Calculated properties

| Formula | Symmetry | Case | Functional | Remark | Result | observed |
|---|---|---|---|---|---|---|
| magnesium (Mg) | Fm-3m, no. 225 | (001) facet, film thickness 11.3 Å | DFT-PBE | - | surface energy 0.70 J m-2 | Mg (P63/mmc): mean surface energy = 0.79 J/m² |
| CdHgS2 | P3m1 | (11-20) surface, 8.3 Å film | DFT-PBEsol | - | CBM depth below vacuum 4.55 eV | - |
| Ga5Al2As7 | Cm, no. 8 | neutral vacancy on the arsenic sublattice (site 2 of 7), 42 atoms/cell | DFT-PBEsol | - | mean radial shift ⟨Δr⟩ of the defect's first neighbours (negative if inward) -0.322 Å; largest host-atom relaxation distance 0.424 Å | - |
| MnRuAs | P-62m, no. 189 | - | PBE+rVV10L | doubtful: it includes the strain energy of another functional's geometry | enthalpy of formation -0.18 eV/atom | - |
| MgZn3O4 | Cm, no. 8 | (010) facet, film thickness 8.1 Å | DFT-PBEsol | - | average nearest-neighbor distance 1.919 Å; film thickness t from the outermost nuclear positions 6.542 Å; min. internuclear distance 1.858 Å | - |
| CdZnSe2 | P3m1, no. 156 | (11-20) facet, film thickness 4.1 Å | HSE06@PBE | - | CBM depth below vacuum 3.32 eV | - |
| CoNiSi4 | C2/m, no. 12 | (100) facet, film thickness 6.2 Å | DFT (LDA) | - | WF 5.11 eV | - |
| PtPdTe2S2 | Pm, no. 6 | - | DFT (LDA) | - | density of states N(E) averaged over approximately EF ± 0.4 eV 0.361 states/eV per atom | - |
| cubic indium phosphide | F-43m, no. 216 | (110) facet, film thickness 12.5 Å | HSE06@PBE | - | VBM depth below vacuum 5.58 eV | ionisation energy = 5.85 eV ((110) face, photoemission) |
| Cu2InScO4 | P2/m, no. 10 | indium-site silicon, substituted fraction x = 1/4 | MACE-MPA-0 (machine-learned potential) | - | ΔE_sub -2.25 eV | - |
| MnFe5 | P-3m1, no. 164 | - | PET-OMat-S (machine-learned potential) | - | bulk elastic modulus 146 GPa | - |
| HfZr3CN3 | P3m1 | B substituting for C, 1 in 4 | PET-MAD-S 1.6 (machine-learned potential) | - | ΔE_sub 1.32 eV | - |
| TiTaAlC | P-3m1, no. 164 | (11-20) facet, film thickness 7.7 Å | DFT-PBE | - | average nearest-neighbor distance 2.261 Å; film thickness t from the outermost nuclear positions 6.177 Å; min. internuclear distance 2.015 Å | - |
| MgZn5O6 | P31m, no. 157 | - | MACE-MPA-0 (machine-learned potential) | - | minimum optical phonon frequency ω_min at the Γ point (imaginary modes negative) 98.88 cm^-1 | - |
| HfZrO4 | P-421m | neutral Zr vacancy, 24-atom cell, from the pure elements | DFT (r2SCAN) | doubtful: it includes the strain energy of another functional's geometry | energy of formation 18.11 eV | - |
| titanium aluminide (TiAl) | P-6m2, no. 187 | (11-20) facet, film thickness 8.6 Å | DFT-PBE | - | density of states N(E) averaged over approximately EF ± 0.2 eV 0.927 states/eV per atom | - |
| γ-Nb4N3 | - | (100) facet, film thickness 6.5 Å | PET-OMat-S (machine-learned potential) | - | surface energy 1.34 J m-2 | - |
| MgCd2Zn3O6 | P31m, no. 157 | (10-10) facet, film thickness 5.1 Å | r²SCAN+D4 | doubtful: it includes the strain energy of another functional's geometry | surface energy 1.15 J m-2 | - |
| AlB2-type CaGa2 | - | (11-20) facet, film thickness 10.8 Å | DFT-PBEsol | - | theoretical bandgap energy 0.00 eV | - |
| Mg3Au | P-3c1, no. 165 | - | DFT-PBE | - | lattice parameter a 8.109 Å; unit-cell parameter c 8.573 Å; mass density 5.507 g/cm3; average nearest-neighbor distance 2.790 Å; min. internuclear distance 2.736 Å | a = 8.072, c = 8.488 Å (diffraction) |
| hunchunite (Au2Pb) | - | lead-site aluminum, substituted fraction x = 1/8 | DFT (r2SCAN) | - | ΔE_sub 0.96 eV | - |
| InGaAl3As5 | R3m, no. 160 | (11-20) facet, film thickness 6.2 Å | hybrid DFT (HSE06) | - | CBM depth below vacuum 4.68 eV | - |
| CdHgZnSe3 | P3m1, no. 156 | (11-20) facet, film thickness 8.4 Å | DFT-PBEsol | - | VBM depth below vacuum 5.58 eV | - |
| SnSSe | Imma | (110) surface, 8.0 Å film | DFT (r2SCAN) | - | surface energy 0.33 J m-2 | - |
| fct CoPt | - | (110) facet, film thickness 7.5 Å | DFT-PBEsol | - | net magnetic moment μ 1.17 μB per atom | - |
| Ta3NbN4 | Pm, no. 6 | - | DFT-PBEsol | doubtful: it includes the strain energy of another functional's geometry | enthalpy of formation -0.95 eV/atom | - |
| hexagonal rubidium antimonide | - | (0001) facet, film thickness 11.1 Å | PW91 | - | VBM depth below vacuum 1.20 eV | Rb3Sb (P63/mmc): ionisation energy = 2.2 eV (film, effective photoemission threshold of photocathode) |
| lanthanum nickel carbide (LaNiC2) | - | slab cut parallel to the (010) plane, ≈9-Å-thick layer, indices in the ordered crystal's lattice basis | DFT-PBE | - | theoretical bandgap energy 0.00 eV | - |
| HfZrSe4 | P21/m | (010) surface, 5.9 Å film | DFT-PBE | - | surface energy 0.81 J m-2 | - |
| full-Heusler Co2ZrGa | Fm-3m | - | DFT-PBEsol | - | lattice parameter a 5.977 Å; mass density 8.673 g/cm3; average nearest-neighbor distance 2.588 Å; min. internuclear distance 2.588 Å | - |
| ZnCdS2 | P-4m2, no. 115 | - | PET-OMat-S+D3(BJ) (machine-learned potential) | - | volume 22.2 A^3/atom | - |
| cerium monotelluride (CeTe) | Fm-3m, no. 225 | - | hybrid DFT (HSE06) | - | maximum spin magnetic moment on a single atom 0.998 Bohr magnetons | ordered moment = 0.3 μB (for Ce) |